Calculations on hexagonal Hf₅Sn₄ (space group P6₃/mcm) with r2SCAN yield a lattice constant a of 8.725 Å and a lattice constant c of 5.891 Å.
Calculations on orthorhombic Al₃As₂P (space group Imm2) with PBEsol yield a lattice constant a of 3.966 Å, a lattice constant b of 11.90 Å, a lattice constant c of 5.609 Å, a density of 3.284 g/cm³, a mean distance to the nearest neighbour of 2.401 Å and a mean distance from P to its 4 nearest neighbours of 2.381 Å.
Calculations on the Cd_{Mg} defect (site 1 of 2) in tetragonal GeMg₃Pt₁₂ (space group P4/mmm) (site fraction 1/6) with r2SCAN yield a lattice constant a of 3.938 Å, a lattice constant c of 15.75 Å, a mean distance from the doped site to its 12 nearest neighbours of 2.808 Å and a change in volume per atom of 0.785 %.
With PBEsol, we obtain for monoclinic MnS₄TiV (space group Cm) a lattice constant a of 12.20 Å, a lattice constant b of 3.238 Å, a lattice constant c of 5.817 Å, a density of 4.520 g/cm³, a mean distance to the nearest neighbour of 2.311 Å and a β of the conventional cell of 115.6 °.
Calculations on orthorhombic CSi₅ (space group Cmc2₁) with r2SCAN yield a lattice constant a of 3.563 Å, a lattice constant b of 9.810 Å and a lattice constant c of 12.23 Å.
With r2SCAN, we obtain for the Zn_{Pt} defect in tetragonal AgGaPdPt (space group P4mm) (x_Zn = 10%) a lattice constant a of 2.903 Å, a lattice constant c of 7.268 Å, a mean distance from the doped site to its 13 nearest neighbours of 2.861 Å and a change in volume per atom of 0.141 %.
With r2SCAN, we obtain for YCuAs2 (space group I4/mmm) a lattice constant a of 3.880 Å, a lattice constant c of 19.92 Å, a density of 6.694 g/cm³, a mean distance to the nearest neighbour of 2.667 Å and a shortest distance between two atoms of 2.490 Å.
Calculations on the Ti_{Nb} defect in tetragonal GeNb₂ (space group I4/mcm) (site fraction 1/16) with r2SCAN yield a lattice constant a of 6.191 Å, a lattice constant c of 5.312 Å, a mean distance from the doped site to its 15 nearest neighbours of 3.069 Å and a change in volume per atom of -0.366 %.
With r2SCAN, we obtain for tetragonal GaPd₂Y₂ (space group P4/mbm) a lattice constant a of 7.541 Å and a lattice constant c of 3.689 Å.
Calculations on monoclinic AsB₂₄C₅ (space group Cm) (dopants on mutually distant sites) with r2SCAN yield a lattice constant a of 10.67 Å, a lattice constant b of 11.32 Å, a lattice constant c of 8.854 Å and a shortest distance between the two As atoms of 5.336 Å.
With r2SCAN+rVV10, we obtain for the Bi_{Mo} defect (site 1 of 2) in trigonal Mo₂S₈SnV (space group P3m1) (site fraction 1/6) a lattice constant a of 3.359 Å, a lattice constant c of 24.37 Å, a mean distance from the doped site to its 6 nearest neighbours of 2.734 Å and a change in volume per atom of 3.913 %.
Calculations on the P_{S} defect in tetragonal Be₂SSe₄Zn₃ (space group I-4m2) (site fraction 1/5) with HSE06 yield a lattice constant a of 3.825 Å, a lattice constant c of 27.36 Å, a mean distance from the doped site to its 4 nearest neighbours of 2.257 Å and a change in volume per atom of 0.290 %.
With r2SCAN, we obtain for triclinic As₃CdIn₇P₄Sb (space group P1) (dopants on mutually distant sites) a lattice constant a of 8.469 Å, a lattice constant b of 8.554 Å, a lattice constant c of 14.34 Å and a shortest distance between the two Cd atoms of 5.746 Å.
Calculations on Rb2CuTaSe4 (space group Fddd) with HSE06 yield a lattice constant a of 5.808 Å, a lattice constant b of 14.26 Å, a lattice constant c of 25.05 Å, a density of 4.684 g/cm³, a mean distance to the nearest neighbour of 2.712 Å and a shortest distance between two atoms of 2.404 Å. Experiment gives it a = 5.782 Å (single crystal, single-crystal X-ray diffraction, on the paper's own axes).
Calculations on orthorhombic BaHg₂ (space group Imma) with r2SCAN yield a lattice constant a of 5.187 Å, a lattice constant b of 8.123 Å and a lattice constant c of 8.968 Å.
Calculations on monoclinic Ga₆InP₃Sb₄ (space group Cm) with r2SCAN yield a lattice constant a of 7.229 Å, a lattice constant b of 4.173 Å and a lattice constant c of 24.13 Å.
Calculations on S substituting for O (5-fold site) in Ba2YZrO6 (space group C2/m) (1 in 18) with r2SCAN yield a lattice constant a of 10.76 Å, a lattice constant b of 6.042 Å, a lattice constant c of 6.114 Å, a mean distance from the doped site to its 2 nearest neighbours of 2.545 Å and a change in volume per atom of 3.323 %.
Calculations on the S_{O} defect in ilmenite-type calcium metastannate (site fraction 1/24) with HSE06 yield a lattice constant a of 5.531 Å, a lattice constant c of 15.52 Å, a mean distance from the doped site to its 4 nearest neighbours of 2.509 Å and a change in volume per atom of 2.832 %.
Calculations on tetragonal In₂MgRh₃ (space group P4/mmm) with r2SCAN yield a lattice constant a of 3.180 Å, a lattice constant c of 9.449 Å, a density of 9.777 g/cm³, a mean distance to the nearest neighbour of 2.736 Å and a shortest distance between two atoms of 2.723 Å.
Calculations on the Cu_{Pd} defect (site 5 of 5) in tetragonal Au₃MnPd₁₂ (space group P4/mmm) (site fraction 1/24) with r2SCAN yield a lattice constant a of 3.927 Å, a lattice constant c of 15.86 Å, a mean distance from the doped site to its 12 nearest neighbours of 2.771 Å and a change in volume per atom of -0.629 %.
With PBEsol, we obtain for B1 neptunium monoantimonide a lattice constant a of 6.118 Å, a density of 10.41 g/cm³, a mean distance to the nearest neighbour of 3.059 Å and a shortest distance between two atoms of 3.059 Å. When it is measured, a = 6.254 Å (NaCl type).
With r2SCAN, we obtain for I substituting for Te in Cs2PbTe2 (space group C2/c) (1 in 12) a lattice constant a of 11.50 Å, a lattice constant b of 15.60 Å, a lattice constant c of 7.722 Å, a mean distance from the doped site to its 2 nearest neighbours of 3.753 Å and a change in volume per atom of 0.797 %.
With r2SCAN, we obtain for the Sn_{Al} defect in hexagonal AlNi₅ (space group P-62m) (site fraction 1/6) a lattice constant a of 4.340 Å, a lattice constant c of 4.058 Å, a mean distance from the doped site to its 12 nearest neighbours of 2.566 Å and a change in volume per atom of 1.724 %.
With r2SCAN, we obtain for CoCu4 (space group R-3m) a lattice constant a of 2.507 Å, a lattice constant c of 31.27 Å, a density of 9.166 g/cm³, a mean distance to the nearest neighbour of 2.507 Å and a shortest distance between two atoms of 2.507 Å.